DFT results

Na5CuO4H2 (space group Pnma) by HSE => calculated direct band gap 3.33 eV, calculated band gap in the presence of spin-orbit coupling 3.31 eV
In3PaSn2Te6 (space group C2/m) by r²SCAN+rVV10 => calculated direct band gap 0.51 eV, calculated band gap in the presence of spin-orbit coupling 0.36 eV
ScAgTlCl6 (space group C2) by r²SCAN+rVV10 => calculated direct band gap 0.53 eV, calculated band gap in the presence of spin-orbit coupling 0.44 eV
ZnCa2AsP (space group Cmc21) by HSE => calculated direct band gap 1.78 eV, calculated band gap in the presence of spin-orbit coupling 1.54 eV
Np2SrBaO6 (space group Cmmm) by r²SCAN => calculated direct band gap 1.35 eV, calculated band gap in the presence of spin-orbit coupling 0.89 eV
Li2SrCaCl6 (space group R3) by r²SCAN+rVV10 => calculated direct band gap 6.24 eV
samarium disilicate (space group P21/c) by HSE (remark: 4f levels left out) => calculated direct band gap 6.50 eV
Bi14CrO24 (space group P1) by HSE => calculated direct band gap 3.24 eV, calculated band gap in the presence of spin-orbit coupling 3.19 eV, calculated minimum direct band gap with spin-orbit coupling 3.23 eV
Ti2CeLaO6 (space group Pmn21) by HSE => calculated direct band gap 1.60 eV
MgRb6O4 (space group P63mc) by r²SCAN => calculated direct band gap 1.80 eV
CsBSe3 (space group P21/c) by HSE => calculated direct band gap 2.76 eV, calculated band gap in the presence of spin-orbit coupling 2.64 eV
Cd2KCs3Cl8 (space group P-3m1) by HSE => calculated direct band gap 5.53 eV, calculated band gap in the presence of spin-orbit coupling 5.49 eV
NiCeRbF6 (space group P-31c) by r²SCAN+U => calculated direct band gap 2.29 eV
NiZnP2O7 (space group P-1) by HSE => calculated direct band gap 5.11 eV
hexagonal perovskite Nb4Ba5O15 by GW (G₀W₀@r²SCAN) => calculated direct band gap 4.50 eV, quasi-particle pole strength at the valence band top 0.75, QP renormalization factor Z_CBM 0.79, calculated band gap in the presence of spin-orbit coupling 4.48 eV, calculated minimum direct band gap with spin-orbit coupling 4.48 eV; vs measured: smallest direct gap 3.9 eV (powder, diffuse reflectance), band gap 3.8 eV
ZnCa3Ge5O14 (space group P321) by HSE => calculated direct band gap 4.61 eV, calculated band gap in the presence of spin-orbit coupling 4.54 eV
CoCs2Se2 (space group Ibam) by HSE => calculated direct band gap 3.27 eV
MnK6F8 (space group Fm-3m) by HSE => calculated direct band gap 4.56 eV
C13H13ClN4O (space group P-1) by HSE => calculated direct band gap 3.59 eV, calculated band gap in the presence of spin-orbit coupling 3.58 eV
C10H10Br2Cl6N2Sn (space group P21/c) by r²SCAN+rVV10 => calculated direct band gap 3.39 eV, calculated band gap in the presence of spin-orbit coupling 3.39 eV
Mg11Ba6F34 (space group P-1) by HSE => calculated direct band gap 9.04 eV, calculated band gap in the presence of spin-orbit coupling 9.04 eV
TlFe2Br6Cl2 (space group P-3) by HSE => calculated direct band gap 1.75 eV, calculated band gap in the presence of spin-orbit coupling 0.78 eV
Mn2O5P (space group Pnnm) by HSE => calculated direct band gap 1.78 eV
IrAsTe (space group P21/c) by HSE => calculated direct band gap 1.26 eV, calculated band gap in the presence of spin-orbit coupling 0.66 eV, calculated minimum direct band gap with spin-orbit coupling 1.10 eV